{"compound": "Tl6Si5", "space_group": "R-3c", "method": "DFT (r2SCAN)", "density of states within about 0.4 eV of the Fermi energy [states/eV per atom]": 0.249}
{"compound": "Ta2HfAl9", "space_group": "Fmmm", "method": "hybrid DFT (HSE06)", "density of states within about 0.4 eV of the Fermi energy [states/eV per atom]": 0.193}
{"compound": "alpha-titanium", "method": "DFT (r2SCAN)", "density of states within about 0.4 eV of the Fermi energy [states/eV per atom]": 1.138, "direction-averaged ωp [eV]": 3.914, "basal-plane Drude plasma energy ħω_p [eV]": 3.858, "bare c-axis plasma frequency ωp,c [eV]": 4.022, "⟨ρλ⟩ (orientational average) [10⁻¹⁶ Ω m²]": 12.03, "ρλ figure of merit for basal-plane transport [10⁻¹⁶ Ω m²]": 13.01, "expt.": "plasma energy 2.52 eV (Drude fit by eye to infrared optical constants)"}
{"compound": "Ti3GaN", "space_group": "Pm-3m", "method": "LAK", "density of states within about 0.4 eV of the Fermi energy [states/eV per atom]": 1.072}
{"compound": "FeRh3AlGa", "space_group": "I4/mmm", "method": "DFT (r2SCAN)", "density of states within about 0.4 eV of the Fermi energy [states/eV per atom]": 0.412, "spin polarization P close to the Fermi level [%]": -44.79, "highest phonon frequency at q = 0 for the cell used in the calculation [cm⁻¹]": 330.7, "maximum spin magnetic moment on a single atom [μB]": 3.450, "energy of mixing ΔE_mix (reference states: FeRh3Al2 and FeRh3Ga2, both in space group P4/mmm) [meV/atom]": 1.000}
{"compound": "Cu2HgSnSe2Te2", "space_group": "C2", "method": "DFT (r2SCAN)", "density of states within about 0.4 eV of the Fermi energy [states/eV per atom]": 0.114}
{"compound": "WNbS2Se2", "space_group": "Cm", "method": "DFT (LDA)", "density of states within about 0.4 eV of the Fermi energy [states/eV per atom]": 0.399}
{"compound": "SrMgPdGe2", "space_group": "F222", "method": "DFT (PBEsol)", "density of states within about 0.4 eV of the Fermi energy [states/eV per atom]": 0.391}